{"formula": "InGaSTe", "sg": "P-6m2", "case": "As substituting for Te, 1 in 8", "xc": "TM", "remark": "doubtful: it includes the strain energy of another functional's geometry", "energy of substitution [eV]": 0.6}
{"formula": "monoclinic GaBaLiP2(110)", "sg": "C2/m", "case": "thickness t = 7.6 Å", "xc": "r²SCAN+D3(BJ)", "electron affinity (EA) [eV]": 2.7}
{"formula": "tetragonal AlCuAg2Se4", "sg": "I-4", "case": "substitutional Co on the Cu site, 1 out of 4", "xc": "EV93", "remark": "doubtful", "cell spin magnetic moment [μ_B]": 1.541}
{"formula": "tetragonal RuMnSe2", "sg": "P-4m2", "case": "two-dimensional crystal, 2-layer", "xc": "PBEsol+DMFT", "computed electronic band gap [eV]": 0.0}
{"formula": "trigonal GaScMg", "sg": "P31m", "xc": "DFT-LDA", "average DOS within approximately ±0.4 eV of the Fermi level [states/eV per atom]": 0.471}
{"formula": "Na2TiO3", "case": "(001) film, about 8 Å thick", "xc": "HSEsol", "electron affinity (EA) [eV]": 1.2}
{"formula": "cubic Cu4YMg", "sg": "F-43m", "case": "neutral Y-on-Mg antisite defect, 24-atom supercell", "xc": "r2SCAN meta-GGA", "average outward movement of the atoms coordinating the defect site [Å]": 0.022, "largest displacement of a host atom [Å]": 0.076}
{"formula": "monoclinic Al2ZnNiIr2Zr3", "sg": "Cm", "case": "substitutional Ta on the Zr site (site 1 of 2), 1 out of 9", "xc": "r2SCAN meta-GGA", "cell parameter a [Å]": 7.160, "lattice constant b [Å]": 12.23, "cell length c [Å]": 3.397, "mean dopant-site bond length (CN = 11) [Å]": 2.859, "change in average atomic volume [%]": -1.063}
{"formula": "monoclinic SnTi3O8", "sg": "P2", "case": "substitutional F on the O site (site 2 of 4), 1 out of 32", "xc": "SevenNet-0 (machine-learned potential)", "energy of substitution [eV]": -0.7}
{"formula": "monoclinic NiTiSi4", "sg": "C2/m", "case": "neutral Ni vacancy, 36 atoms per supercell, pure elements as reference", "xc": "WC", "remark": "doubtful: it includes the strain energy of another functional's geometry", "E_form [eV]": 2.2}
{"formula": "cubic MoMgBa2O6", "sg": "Fm-3m", "case": "substitutional S on the O site, 1 out of 24", "xc": "MS0", "remark": "doubtful: it includes the strain energy of another functional's geometry", "energy of substitution [eV]": 4.1}
{"formula": "γ-Sn3N4", "xc": "r2SCAN meta-GGA", "formation energy per atom [eV atom⁻¹]": 0.1}
{"formula": "tetragonal SnAg2Au", "sg": "P4/mmm", "case": "substitutional Cu on the Ag site, 1 out of 16", "xc": "HSE06 hybrid DFT", "average DOS within approximately ±0.4 eV of the Fermi level [states/eV per atom]": 0.257}
{"formula": "tetragonal Ni8Te(001)", "sg": "I4/mmm", "case": "thickness t = 3.6 Å", "xc": "r2SCAN meta-GGA", "surface energy γ [J/m²]": 1.8}
{"formula": "tetragonal AuPdSc2(110)", "sg": "P4/mmm", "case": "thickness t = 9.4 Å", "xc": "r²SCAN+SOC", "remark": "doubtful", "average DOS within approximately ±0.2 eV of the Fermi level [states/eV per atom]": 0.757}
{"formula": "tetragonal Sn3GaSc2", "sg": "I4_1/amd", "xc": "DFT-LDA", "remark": "doubtful: it includes the strain energy of another functional's geometry", "formation energy per atom [eV atom⁻¹]": -0.5}
{"formula": "cubic CrNaK2H6(110)", "sg": "Fm-3m", "case": "thickness t = 11.4 Å", "xc": "r2SCAN meta-GGA", "net spin moment [μB per atom]": 0.3}
{"formula": "Ge2SeTe", "sg": "Cm", "case": "(010) surface, 6.1 Å film", "xc": "vdW-DF3-opt2", "computed electronic band gap [eV]": 0.8}
{"formula": "orthorhombic CoNbP(100)", "sg": "Pnma", "case": "thickness t = 6.1 Å", "xc": "PBEsol+DMFT", "largest local d moment surviving at long times in the paramagnet [μ_B]": 0.229, "maximum equal-time d-shell moment [μ_B]": 1.748, "quasiparticle mass enhancement": 1.259}
{"formula": "Hf2FeIn", "sg": "P4/mmm", "case": "(110) surface, 4.3 Å film", "xc": "HSE06 hybrid DFT", "average DOS within approximately ±0.2 eV of the Fermi level [states/eV per atom]": 0.659}
{"formula": "tetragonal Sr2As", "sg": "I4/mmm", "case": "neutral native As interstitial, 30-atom supercell", "xc": "MS1", "remark": "doubtful", "cell spin magnetic moment [μ_B]": 0.074, "largest single-site spin moment (m_max) [μ_B]": 0.003}
{"formula": "C40 NbSi2(11-20)", "case": "thickness t = 6.4 Å", "xc": "r²SCAN+SOC", "remark": "doubtful: it includes the strain energy of another functional's geometry", "surface energy γ [J/m²]": 2.1}
{"formula": "chalcopyrite CuBS2", "case": "substitutional Pt on the B site, 1 out of 8", "xc": "HSE12s", "computed largest spacing between adjacent energy levels near the Fermi level [eV]": 1.478, "computed highest occupied to lowest unoccupied eigenvalue gap [eV]": 0.667, "cell spin magnetic moment [μ_B]": 1, "largest single-site spin moment (m_max) [μ_B]": 0.355, "lab value": "undoped CuBS2 (I-42d): band gap 3.61 eV (powder, UV-Vis diffuse reflectance)"}
{"formula": "MgZnO2", "sg": "P63mc", "case": "neutral Cu interstitial, 32-atom cell, from the pure elements", "xc": "MACE-MPA-0 (machine-learned potential)", "E_form [eV]": 3.3}
{"formula": "hexagonal Ag3Pt", "sg": "P-6m2", "case": "substitutional Ga on the Pt site, 1 out of 9", "xc": "PET-OMat-S (machine-learned potential)", "energy of substitution [eV]": -0.4}
{"formula": "TaWN", "sg": "P4/nmm", "xc": "SevenNet-0 (machine-learned potential)", "formation energy per atom [eV atom⁻¹]": -0.7}
{"formula": "rhombohedral WCrN2(11-20)", "sg": "R3m", "case": "thickness t = 4.3 Å", "xc": "HSE06 hybrid DFT", "remark": "not the ground state", "average DOS within approximately ±0.2 eV of the Fermi level [states/eV per atom]": 0.287, "electron spin polarization in an energy window around EF [%]": 51.27, "largest single-site spin moment (m_max) [μ_B]": 3.139}
{"formula": "tetragonal Ru2MnTa3(110)", "sg": "P4/mmm", "case": "thickness t = 4.3 Å", "xc": "MACE-MPA-0 (machine-learned potential)", "surface energy γ [J/m²]": 2.1}
{"formula": "monoclinic GaV5Ge2", "sg": "C2/c", "case": "neutral Ge-on-vanadium antisite defect (6-fold site), 32-atom supercell", "xc": "DFT (PBEsol)", "average DOS within approximately ±0.4 eV of the Fermi level [states/eV per atom]": 0.816}
{"formula": "monoclinic ordered HfSSe0.5Te0.5", "sg": "Pm", "xc": "r²SCAN+D3(BJ)", "remark": "doubtful: the gap is so narrow that the bands may be crossed or inverted", "computed electronic band gap [eV]": 0.0}
{"formula": "rhombohedral Ir3Ta", "sg": "R-3m", "case": "substitutional Nb on the Ta site (site 1 of 2), 1 out of 12", "xc": "r²SCAN+SOC", "average DOS within approximately ±0.4 eV of the Fermi level [states/eV per atom]": 0.382}
{"formula": "Hf3ZrS2Se6", "case": "sheet", "xc": "DFT-LDA", "electron affinity (EA) [eV]": 5.3}